Computed values

At the r2SCAN level, Al1 Nb2 Ru6 Ti3 (Pmm2, #25) shows a lattice constant a of 3.096 angstrom, a cell parameter along the b axis of 6.157 angstrom and a cell parameter along the c axis of 9.248 angstrom. At the r2SCAN level, the Mg_Ag defect in Ag1 Bi2 F1 O3 (P2_1/m, #11) (1 out of 4) shows a lattice constant a of 7.606 angstrom, a cell parameter along the b axis of 3.607 angstrom, a cell parameter along the c axis of 8.541 angstrom, an average distance from the impurity site to the 2 nearest atoms of 1.979 angstrom and a per-atom volume change ΔV/V0 of -0.943 %. According to r2SCAN, the F_H defect in cubic potassium hexahydridosilicate (Fm-3m, #225) (1 out of 24) has a lattice constant a of 7.766 angstrom, a mean shortest interatomic distance from the doping site of 1.793 angstrom and a per-atom volume change ΔV/V0 of 0.744 %. At the HSE06 level, the Te_W defect in scheelite strontium tungstate (1 out of 10) shows a lattice constant a of 5.450 angstrom, a cell parameter along the c axis of 11.99 angstrom, an average distance from the impurity site to the 4 nearest atoms of 1.814 angstrom and a per-atom volume change ΔV/V0 of 0.056 %. According to HSE06, S3 Sn1 Zr1 (Pnma, #62) has a lattice constant a of 9.520 angstrom, a cell parameter along the b axis of 3.730 angstrom, a cell parameter along the c axis of 14.26 angstrom, a mass density of 4.017 g/cc, an average nearest-neighbor distance ⟨dNN⟩ of 2.560 angstrom and a shortest interatomic distance d_min of 2.536 angstrom. In the lab, it shows a = 9.188, b = 3.717, c = 13.839 Å (diffraction, on the paper's own axes) and a density of 4.302 g/cm³ (orthorhombic, calculated from X-ray cell). According to r2SCAN, Cl substituting for Se in CdInAlSe4 (I-4) (1 in 20) has a lattice constant a of 6.030 angstrom, a cell parameter along the c axis of 10.95 angstrom, an average distance from the impurity site to the 3 nearest atoms of 2.691 angstrom and a per-atom volume change ΔV/V0 of 1.464 %. At the r2SCAN level, the Zn_Mg defect in Mg2 Mo1 Pd9 (P4/mmm, #123) (1 out of 8) shows a lattice constant a of 3.899 angstrom, a cell parameter along the c axis of 11.86 angstrom, an average distance from the impurity site to the 12 nearest atoms of 2.768 angstrom and a per-atom volume change ΔV/V0 of -0.344 %. At the HSE06 level, zinc-blende GaN (F-43m) shows a lattice constant a of 4.493 angstrom, a mass density of 6.131 g/cc, an average nearest-neighbor distance ⟨dNN⟩ of 1.946 angstrom and an avg. distance from Ga to its 4 NNs of 1.946 angstrom. In the lab, it shows a = 4.52 Å (cubic, 300 K) and a density of 6.095 g/cm³ (zincblende). According to r2SCAN, ReMoB4 (Cm) has a lattice constant a of 5.206 angstrom, a cell parameter along the b axis of 3.004 angstrom, a cell parameter along the c axis of 7.131 angstrom, a mass density of 9.992 g/cc, an average nearest-neighbor distance ⟨dNN⟩ of 1.930 angstrom and an avg. distance from Re to its 10 NNs of 2.329 angstrom. According to r2SCAN, As4 Ca2 Ni1 Pd1 (Pm, #6) has a lattice constant a of 4.270 angstrom, a cell parameter along the b axis of 4.514 angstrom, a cell parameter along the c axis of 8.502 angstrom, a mass density of 5.706 g/cc, an average nearest-neighbor distance ⟨dNN⟩ of 2.579 angstrom and an avg. distance from Ca to its 15 NNs of 3.293 angstrom. At the r2SCAN level, As3 Ga2 In5 Sb4 (Cm, #8) shows a lattice constant a of 7.655 angstrom, a cell parameter along the b axis of 4.420 angstrom and a cell parameter along the c axis of 25.44 angstrom. According to r2SCAN, the Ag_Pd defect in P1 Pd1 Sr1 (P2_13, #198) (1 out of 8) has a lattice constant a of 6.453 angstrom, an average distance from the impurity site to the 3 nearest atoms of 2.456 angstrom and a per-atom volume change ΔV/V0 of 1.296 %. At the r2SCAN level, Sn substituting for In (site 2 of 2) in Ti4AuIn3 (P4/mmm) (1 in 12) shows a lattice constant a of 2.971 angstrom, a cell parameter along the c axis of 16.65 angstrom, an average distance from the impurity site to the 12 nearest atoms of 2.991 angstrom and a per-atom volume change ΔV/V0 of 0.019 %. According to r2SCAN, CoB (Pnma) has a lattice constant a of 5.114 angstrom, a cell parameter along the b axis of 3.045 angstrom, a cell parameter along the c axis of 3.881 angstrom, a mass density of 7.666 g/cc, an average nearest-neighbor distance ⟨dNN⟩ of 1.950 angstrom and an avg. distance from Co to its 7 NNs of 2.094 angstrom. In the lab, CoB (Pnma) shows a = 5.247, b = 3.045, c = 3.954 Å (Guinier powder XRD, on the paper's own axes) and a density of 7.25 g/cm³ (single crystal, 291 K, specific gravity). At the PBEsol level, the Ge_Bi defect in Am1 Bi1 (R-3m, #166) (1 out of 14) shows a lattice constant a of 4.468 angstrom, a cell parameter along the c axis of 11.04 angstrom, an average distance from the impurity site to the 6 nearest atoms of 3.027 angstrom and a per-atom volume change ΔV/V0 of -1.698 %. According to PBEsol, Ga12 Mn1 (Im-3, #204) has a lattice constant a of 7.456 angstrom, a mass density of 7.145 g/cc, an average nearest-neighbor distance ⟨dNN⟩ of 2.679 angstrom and a shortest interatomic distance d_min of 2.679 angstrom.